[r2SCAN+rVV10] Cs3Cu2I5 (Pnma): computed band gap = 2.95 eV; vs experiment: optical gap 4.1 eV (300 K, lowest peak of the photoluminescence excitation spectrum)
[HSE06 with spin-orbit coupling] MgO (magnesia), on the r2SCAN structure: computed band gap = 6.53 eV; vs experiment: band gap 8.0 eV (NaCl type)
[r2SCAN0] α-manganese molybdate: computed band gap = 4.89 eV
[DD-r2SCANH] zircon dysprosium vanadate, on the r2SCAN structure (remark: 4f levels left out): computed band gap = 5.54 eV; vs experiment: band gap 3.65 eV (powder, diffuse reflectance)
[r2SCAN with spin-orbit coupling] K2PdSe10 (Pbam), on the r2SCAN+rVV10 structure: computed band gap = 1.02 eV
[an optimally tuned hybrid] karrooite (magnesium dititanate), on the r2SCAN structure: computed band gap = 5.01 eV; vs experiment: band gap 3.4 eV (pseudobrookite)
[BEEF-vdW] Th2S3 (Pnma): computed band gap = 0.00 eV
[BLYP] K2CuGa3Se6 (C2/c): computed band gap = 0.80 eV
[r2SCANh] antifluorite disodium sulfide (Fm-3m): computed band gap = 3.65 eV
[r2SCAN+rVV10] tetragonal cadmium phosphide: computed band gap = 0.38 eV; vs experiment: band gap 0.5 eV
[HSE06, corrected for spin-orbit coupling] Ba2V2Te2O11 (P21/m): computed band gap = 4.66 eV
[G₀W₀@r2SCAN] monoclinic strontium aluminate, on the r2SCAN structure: computed band gap = 7.36 eV; vs experiment: band gap 6.5 eV
[B3LYP] BiCu3O2(SeO3)2Cl (Pmmn): computed band gap = 3.01 eV
[r2SCAN0] almandine garnet Fe3Al2Si3O12: computed band gap = 5.25 eV
[r2SCAN+D4] delafossite copper(I) aluminate (R-3m): computed band gap = 2.28 eV
[HSE06 with spin-orbit coupling] Na2In2GeSe6 (Cc), on the r2SCAN+rVV10 structure: computed band gap = 2.30 eV; vs experiment: band gap 2.47 eV (monoclinic)
[B3LYP] Fe2BP3O12 (P63/m), on the r2SCAN+U structure: computed band gap = 4.06 eV
[HISS] blue vitriol (CuSO4·5H2O), on the r2SCAN+rVV10 structure: computed band gap = 5.86 eV
[B3LYP] double perovskite cesium sodium iron chloride: computed band gap = 3.15 eV; vs experiment: optical gap 2.48 eV (at 90 K, by optical absorption, on a single crystal)
[r2SCANh] BaTe4O9 (C2/c): computed band gap = 4.29 eV
[LAK] Sn2Ta2O7 (Fd-3m): computed band gap = 1.83 eV
[r2SCAN0] orthorhombic perovskite lanthanum gallate, on the r2SCAN structure: computed band gap = 6.68 eV; vs experiment: band gap 4.4 eV
[r2SCANh] ZnAs (zinc monoarsenide) (Pbca), on the r2SCAN structure: computed band gap = 1.04 eV; vs experiment: band gap 0.9 eV (diffuse reflectance)
[revPBE] Pb5S2I6 (C2/m) (remark: it relaxed far from the starting structure): computed band gap = 1.95 eV; vs experiment: optical gap 2.0 eV (single crystal, 298 K, approximate value, reflectance)
[r2SCAN+D3] rhombohedral bismuth(III) telluride (R-3m): computed band gap = 0.72 eV; vs experiment: band gap 0.15 eV (rhombohedral tetradymite, spectroscopy)
[HSE06 with spin-orbit coupling] rock-salt LiBr (Fm-3m), on the r2SCAN structure: computed band gap = 6.02 eV; vs experiment: optical gap 7.2 eV (lowest absorption peak)
[DD-RSH-CAM with spin-orbit coupling] NaInSe2 (R-3m), on the r2SCAN structure: computed band gap = 2.23 eV
[HSEsol] cotunnite (PbCl2) (Pnma): computed band gap = 4.70 eV; vs experiment: band gap 4.86 eV (orthorhombic, 5 K, from n=1 and n=2 excitons, assumed hydrogenic, exciton series)
[r2SCAN] wurtzite beryllia (P63mc): computed band gap = 8.53 eV; vs experiment: band gap 10.59 eV (ground-state structure, not zinc-blende)
[HISS] CaTaO2N (calcium tantalum oxynitride) (Pmc21), on the r2SCAN structure: computed band gap = 3.19 eV; vs experiment: CaTaO2N (orthorhombic perovskite, Pnma): band gap 2.4 eV (powder, diffuse reflectance)
[HSE06+D3] α-cadmium(II) sulfate (Pmn21): computed band gap = 5.39 eV
[HSE06+D3] LiLuF4 (LuLF) (I41/a): computed band gap = 10.13 eV; vs experiment: band gap 11.0 eV (scheelite)